Q: What does RPBE give for Al2 As1 P1 (space group No. 6)?
A: The hole effective mass (harmonic mean over directions) is 0.296 m₀.

Q: What does HSE06@PBE give for Al4N3F3 (space group C2)?
A: The calculated minimum direct band gap is 4.478 eV.

Q: What does GGA-PBEsol give for a V<sub>As</sub><sup>0</sup> center (site 2 of 5) in Al4 As5 In2 N1 (space group No. 156) (36-atom cell) (remark: doubtful)?
A: The M<sub>tot</sub> per cell is 0.122 μB and the largest on-site spin moment is 0.010 μB.

Q: What does r2SCAN meta-GGA give for the (110) facet of ytterbium dihydride (space group No. 62) (4.4 Å film) (remark: 4f levels left out)?
A: The ionization potential (IP) is 4.6 eV.

Q: What does DFT-LDA give for the (11-20) facet of Cd1 Hg1 Te2 (space group No. 156) (9.1 Å film)?
A: The average nearest-neighbor distance is 2.739 Å, the distance between the top and bottom atomic planes of the slab is 7.247 Å and the min. internuclear distance is 2.719 Å.

Task: estimate the GGA-PBE result for potassium chromium trifluoride (space group No. 12).
Answer: largest on-site spin moment 3.476 μB
Experimentally, KCrF3 (C2/m) has an ordered moment of 3.34 μB (monoclinic perovskite (I112/m), for Cr, 10 K, neutron powder diffraction).

Q: What does GGA-PBEsol give for the (001) facet of Ge1 Si1 W1 (space group No. 63) (11.6 Å film)?
A: The calculated band gap E<sub>g</sub> is 0.0 eV.

Task: estimate the DFT-LDA result for Sc2GaAl2N5 (space group Imm2).
Answer: electron effective mass m* 0.96 m₀

Task: estimate the GGA-PBE result for the (10-11) surface of Li2HfN2 (space group P-3m1) (5.0 Å film).
Answer: electron affinity χ 1.2 eV

Q: What does GGA-PBE give for Hg1 S2 Zn1 (space group No. 156)?
A: The calculated largest energy gap near the Fermi level is 0.468 eV and the calculated E<sub>gap</sub> (HOMO-LUMO) is 0.468 eV.

Q: What does rVV10 give for a neutral In-on-Cd antisite in defect chalcopyrite CdIn2Se4 (space group I-4) (35-atom cell, from the pure elements) (remark: doubtful: it includes the strain energy of another functional's geometry)?
A: The energy of formation is 0.6 eV.

Task: estimate the r2SCAN meta-GGA result for the (001) surface of Ta3Ge5Si (space group C2) (20.3 Å film).
Answer: calculated band gap E<sub>g</sub> 0.0 eV

Task: estimate the PBEsol+D3 result for Al1 In3 N4 (space group No. 221) (remark: doubtful: it includes the strain energy of another functional's geometry).
Answer: AlN–InN mixing energy (Fm-3m endmembers as reference) 174.1 meV/atom

Q: What does MACE-MPA-0 (machine-learned potential) give for Fe3CoNi3 (space group Imm2)?
A: The compression modulus is 170 GPa.

Task: estimate the GGA-PBE result for a neutral B interstitial in WC-type NbN (space group P-6m2) (under -0.8% of biaxial strain in the (0001) plane, 36-atom cell).
Answer: maximum displacement of a host atom from its unrelaxed position 0.081 Å

Task: estimate the r2SCAN meta-GGA result for a V<sub>Te</sub><sup>0</sup> center in a sheet of molybdenum ditelluride (36-atom cell, Te-rich) (remark: doubtful: it includes the strain energy of another functional's geometry).
Answer: energy of formation 2.5 eV

Task: estimate the PBE+D3(BJ) result for zirconium(IV) chloride (space group No. 13).
Answer: average distance between each Cl atom and its closest neighbour 2.413 Å

Q: What does GGA-PBEsol give for the (001) surface of MoCr2Ge6 (space group C222) (20.0 Å film) (remark: doubtful)?
A: The workfunction is 4.5 eV.

Q: What does GGA-PBEsol give for O4 Ru1 W1 (space group No. 65)?
A: The mean density of states in a window of roughly ±0.2 eV centred on E<sub>F</sub> is 0.456 states/eV per atom.

Task: estimate the revPBE result for the (111) facet of fluorite-type PtIn<sub>2</sub> (7.5 Å film) (remark: doubtful: the k-mesh, or the interpolation on it, may be too coarse).
Answer: mean density of states in a window of roughly ±0.2 eV centred on E<sub>F</sub> 0.519 states/eV per atom

Task: estimate the GGA-PBEsol result for Ga3As2N (space group Cmc21).
Answer: mass density 5.719 g/cc, average nearest-neighbor distance 2.130 Å, lattice parameter a 11.18 Å, b 6.402 Å, unit-cell parameter c 6.055 Å and mean interatomic distance between arsenic and its 4 nearest neighbouring atoms 2.446 Å

Task: estimate the r2SCAN meta-GGA result for Hg2 Te3 Zn1 (space group No. 44).
Answer: mean atomic volume 33 Å³ per atom

Q: What does r2SCAN meta-GGA give for a sheet of GST124?
A: The lattice parameter a is 4.244 Å and the z<sub>max</sub> − z<sub>min</sub> of the atomic positions is 11.12 Å.

Task: estimate the GGA-PBEsol result for the (100) facet of Al2 Co1 Cu1 (space group No. 31) (8.3 Å film).
Answer: mean density of states in a window of roughly ±0.2 eV centred on E<sub>F</sub> 0.380 states/eV per atom

Q: What does PET-OMat-S+D3(BJ) (machine-learned potential) give for a V<sub>Cl</sub><sup>0</sup> center in demicheleite-(Cl) (bismuth sulfide chloride) (space group No. 62) (24-atom cell, from the pure elements)?
A: The energy of formation is 2.8 eV.

Q: What does GGA-PBE give for P substituting for Ge (site 1 of 5) in Sn2Ge5Si (space group P3m1) (20% P)?
A: The mean density of states in a window of roughly ±0.4 eV centred on E<sub>F</sub> is 0.346 states/eV per atom.

Task: estimate the SCAN result for the (110) facet of CsCl-type ruthenium monosilicide (12.5 Å film).
Answer: calculated band gap E<sub>g</sub> 0.0 eV
As measured, bulk RuSi (P213) has a band gap of 0.26 eV (electrical transport).

Q: What does GGA-PBE give for the (010) surface of Ba3P4 (space group Fdd2) (4.6 Å film)?
A: The calculated minimum direct band gap is 1.121 eV.

Task: estimate the HSE06 hybrid DFT result for the (001) surface of NaSi2 (space group P4132) (6.4 Å film).
Answer: calculated band gap E<sub>g</sub> 0.6 eV

Task: estimate the GGA-PBE result for a Se<sub>Cl</sub> center (site 1 of 2) in Br1 Cl3 Na4 (space group No. 71) (under -0.75% of biaxial strain in the (100) plane, 16.7% Se).
Answer: M<sub>tot</sub> per cell 1 μB and largest on-site spin moment 0.340 μB

Task: estimate the r2SCAN meta-GGA result for the (110) facet of molybdenum monoboride (space group No. 141) (5.5 Å film) (remark: doubtful: it includes the strain energy of another functional's geometry).
Answer: specific surface energy 2.9 J m⁻²

Q: What does rSCAN give for a sheet of Bi1 Sb1 Se1 Te2 (space group No. 12) (2 layers)?
A: The electron affinity χ is 4.5 eV.